DFT results

Q: What does PBEsol give for ZrGe2N4 (space group R3m)?
A: The calculated min. direct gap is 0.752 eV.

Experimentally, BaSrTi2O6 (alloy, Pm-3m) has a smallest direct gap of 3.96 eV (film, optical transmittance).
Task: estimate the PW91 result for BaSrTi2O6 (space group Cm) (under biaxial strain of +3% in the (001) plane).
Answer: calculated min. direct gap 2.735 eV

Task: estimate the PBE result for Li2TaSbO6 (space group R-3).
Answer: calculated min. direct gap 3.321 eV

Q: What does PBE0@PBE give for an isolated sheet of W2S3Se?
A: The calculated min. direct gap is 3.019 eV.

Q: What does PBE give for Zr3GeO8 (space group I-42m) (under biaxial strain of +0.8% in the (001) plane)?
A: The calculated min. direct gap is 4.074 eV.

Measurements on ZnS (P63mc) find a band gap of 3.91 eV (2H, 2 K, gap at Gamma).
Q: What does r2SCAN give for 2H-ZnS?
A: The calculated min. direct gap is 2.795 eV.

Experiment gives unstrained CuGaO2 (Pna21) a band gap of 1.47 eV (powder, diffuse reflectance absorption edge).
Task: estimate the HSE06+D3(BJ) result for 2H-CuGaO2 ((0001)-plane biaxial strain: -1.5%, cell clamped out of plane).
Answer: calculated min. direct gap 3.676 eV

Q: What does PBE0 give for In5AlN6 (space group Cm)?
A: The calculated min. direct gap is 1.628 eV.

Q: What does HSE06@PBE give for Hf4ZrO10 (space group C2/m)?
A: The calculated min. direct gap is 5.604 eV.

Q: What does LDA give for an isolated sheet of HgZnCl4?
A: The calculated min. direct gap is 2.601 eV.

Q: What does HSEsol give for Ba2SrTi3O9 (space group P3m1)?
A: The calculated min. direct gap is 4.079 eV.

In the lab, AlAs (zinc blende, F-43m) shows a smallest direct gap of 2.9 eV (photoresponse of surface barrier contact).
Q: What does GW (G₀W₀@PBE) give for wurtzite AlAs?
A: The calculated min. direct gap is 2.574 eV.